Mg2SnGeO6 (R3), neutral Sn interstitial, 40-atom cell
functional: HSE06@PBE
calculated largest energy gap near the Fermi level: 2.796 eV
calculated electronic gap between occupied and empty levels: 2.796 eV

TiCrFe2S4 (P2/m, #10)
functional: RPBE
remark: doubtful
net magnetization: 1.00 Bohr magnetons per atom

ordered Ge0.75Si0.25O2 (P2/m, #10), neutral O vacancy (site 4 of 4), 48 atoms/cell
functional: r²SCAN
average outward breathing displacement of the defect's nearest neighbours: -0.025 Å
maximum displacement of a host atom from its unrelaxed position: 0.161 Å

ordered GeS0.5Se0.5 (P2_1/m, #11), nanosheet, 1L
functional: HSE06@PBE
IP: 4.93 eV
observed: GeS0.5Se0.5 (alloy, Pnma): ionisation energy = 5.6 eV (XPS)

TiNbO4 (Cmmm, #65), (100)-oriented surface, 13.2 Å thick film
functional: PBE
DOS within ~0.2 eV of EF: 0.465 states/eV per atom

ordered In0.5Ga0.5AlO3 (Cm, #8)
functional: PBEsol
remark: doubtful: the cell and its end members may not have kept one structure
excess enthalpy over a mechanical mixture of P1 GaAlO3 and P1 InAlO3: -22.95 meV per atom

rock-salt SnSe (Fm-3m, #225)
functional: r²SCAN
volume per atom: 27.0 Å³ per atom
observed: volume = 27.27 Å³/atom (diffraction)

karrooite (MgTi2O5) (Cmcm, #63), (001)-oriented surface, 5.0 Å thick film
functional: PBE
remark: doubtful: it includes the strain energy of another functional's geometry
specific surface energy: 1.13 J/m^2

VCoSi (F-43m, #216), Zn-on-Si substitution, 1 in every 8 substituted
functional: PET-OMat-S (machine-learned potential)
substitution energy: 2.36 eV

MoSi2-type AlAu2
functional: PBEsol
remark: doubtful
unit cell dimension c: 8.834 Å

FeSb2 (Pnnm, #58), (001)-oriented surface, 6.2 Å thick film
functional: PBEsol
remark: doubtful
specific surface energy: 1.29 J/m^2

1T-SnSSe, nanosheet, N = 5 layers
functional: r2SCAN+rVV10
remark: doubtful
electron affinity: 6.20 eV